DFT results

Task: estimate the GGA-PBEsol result for EuMg2Sb2 in P-3m1.
Answer: volume 28.3 Å³/atom
Experiment gives EuMg2Sb2 (P-3m1) a volume of 29.49 Å³/atom (diffraction).

Q: What does r2SCAN+rVV10 give for BaLa2In2S7 in Pbam?
A: The volume is 24.4 Å³/atom.

Q: What does r2SCAN0 give for BaV2O8Se in Pnma, orthorhombic (using the r²SCAN-relaxed structure)?
A: The computed smallest direct gap is 4.27 eV.
Experiment gives it a band gap of 2.13 eV (powder, UV-vis diffuse reflectance).

Q: What does B3LYP give for Sn3Sc5 in P6_3/mcm, hexagonal?
A: The ΔHf is -0.67 eV atom⁻¹.

Task: estimate the r²SCAN result for cubic sodium sulfide.
Answer: K0 31 GPa
Measurements on it find a bulk modulus of 49.4 GPa (antifluorite, isothermal, literature value used as model input).

Task: estimate the vdW-DF2 result for zinc-blende GaN in F-43m.
Answer: long-wavelength transverse optical (TO) phonon frequency 485 cm^-1
As measured, it has a zone-centre TO phonon of 555 cm⁻¹ (zincblende, 298 K, Raman).

Task: estimate the r2SCAN+rVV10 result for zinc-blende cadmium sulfide in F-43m, cubic.
Answer: volume 25.0 Å³/atom
Measurements on it find a volume of 24.81 Å³/atom (diffraction).

Q: What does vdW-DF2 give for C15 Mo2Zr in Fd-3m, cubic?
A: The shear modulus of a randomly oriented polycrystal is 49.9 GPa, the polycrystalline Young's modulus E is 136 GPa, the aggregate Poisson's ratio is 0.366, the second-order elastic constant C11 is 226 GPa, the second-order elastic constant C12 is 142 GPa and the second-order elastic constant C13 is 142 GPa.
In the lab, it shows a shear modulus of 66.1 GPa (C15 Laves, polycrystal, sample with 5% Mo, corrected for porosity, ultrasonic pulse-echo).

Task: estimate the AM05 result for skutterudite Ru4CeP12.
Answer: spin moment of cerium 0.00 Bohr magnetons

Task: estimate the revTPSS result for B2 InPd.
Answer: longitudinal elastic wave velocity 4.28 km s⁻¹, transverse acoustic velocity 1.91 km s⁻¹ and Debye temp. 243 K

Task: estimate the PBE+U result for V2CAs in P6_3/mmc, hexagonal.
Answer: cell parameter a 3.134 Å and lattice parameter c 11.787 Å
Measurements on it find a = 3.11, c = 11.3 Å (MAX phase).

Q: What does DFT-LDA give for fluorite-type SrCl2 in Fm-3m?
A: The second-order elastic constant C33 is 81.9 GPa, the second-order elastic constant C44 is 11.7 GPa and the second-order elastic constant C66 is 11.7 GPa.
Measurements on SrCl2 (Fm-3m) find a C44 of 9.45 GPa (fluorite, single crystal, 300 K, ultrasonic).